DFT results

Task: estimate the BLYP result for InIr2Ti in I4/mmm (constrained to the HfIr2In lattice).
Answer: electronic density of states near the Fermi level (within about 0.2 eV) 0.342 states/eV per atom and average vF 5.868 10⁵ m/s

Task: estimate the GAM result for ordered In0.5Ga0.5P0.25Sb0.75 in R3m.
Answer: volume 32 Å3/atom

Q: What does DFT-PBEsol give for PbGe2Si5 in P3m1?
A: The ΔEf is 0.2 eV atom⁻¹.

Task: estimate the DFT-PBEsol result for BaCs2H4 in I4/mmm.
Answer: average electron effective mass 0.71 m_e

Task: estimate the DFT (LDA) result for rutile SnO2 in P42/mnm (at 10 GPa).
Answer: direction-averaged hole mass mh (harmonic mean) 1.290 m_e

Q: What does DFT-PBEsol give for ordered Sn0.4Ge0.6S0.4Se0.6 in R3m (at a pressure of 0.5 GPa)?
A: The volume is 22 Å3/atom.

Task: estimate the DFT-PBEsol result for MoNbV2C3 in R3m.
Answer: volume 11 Å3/atom

Task: estimate the G0W0+BSE result for CrVO4-type aluminum phosphate.
Answer: lowest direct exciton binding energy 0.759 eV, lowest optically allowed excitonic transition energy 8.240 eV and real part of the complex refractive index at 589 nm with excitonic effects 1.631
Experiment gives AlPO4 (berlinite, P3121) a refractive index of 1.524 (mean of ordinary and extraordinary indices, wavelength not clearly stated).

Q: What does DFT-HSE06 give for Co2MnGe in Fm-3m (biaxial ε∥ = -1.5%, (001) plane)?
A: The magnetic moment is 1.3 μB per atom.
Experimentally, unstrained Co2MnGe (Fm-3m) has a saturation moment per atom of 1.278 μB (saturation magnetisation).

Task: estimate the DFT-r2SCAN result for PdSrF6 in Fm-3m (biaxial ε∥ = +1%, (001) plane).
Answer: volume 20 Å3/atom

Task: estimate the PBEsol+U result for BaLa2TiO6 in R3.
Answer: direction-averaged hole mass mh (harmonic mean) 1.631 m_e

Task: estimate the HSE06+D3(BJ) result for ZrAuCl6 in P-1 (-3% biaxial strain in the (010) plane).
Answer: electronic density of states near the Fermi level (within about 0.2 eV) 0.516 states/eV per atom, ΔE vs. the undeformed cell 11.22 meV/atom and avg. in-plane stress (+ = tension) -2.510 GPa

Task: estimate the DFT-r2SCAN result for MgSeO4 in I-4.
Answer: crystallographic density Dx 2.509 g/cm^3, mean nearest-neighbor separation 1.693 angstrom, lattice parameter along the a axis 5.354 angstrom, lattice parameter c 7.726 angstrom and d_min(Mg–any atom) 1.939 angstrom

Task: estimate the DFT-HSE06 result for SnIn2STe2 in P3m1.
Answer: electronic density of states near the Fermi level (within about 0.2 eV) 0.057 states/eV per atom

Q: What does DFT-HSE06 give for alpha′-InAg3 in Pm-3m (strained +1.8% in shear between [110] and [001])?
A: The computed E_gap is 0.0 eV.

Task: estimate the PBEsol+D3 result for HgSb2S2Cl2 in C2/m (on the lattice of HgSb2Se2Cl2).
Answer: computed smallest valence-to-conduction band gap at the same k-point 1.214 eV